stishovite (O<sub>2</sub>Si) in No. 136 | PBE0@PBE | calculated smallest direct gap: 8.257 eV [experiment: optical gap = 8.75 eV (single crystal, 290 K, optical absorption threshold)]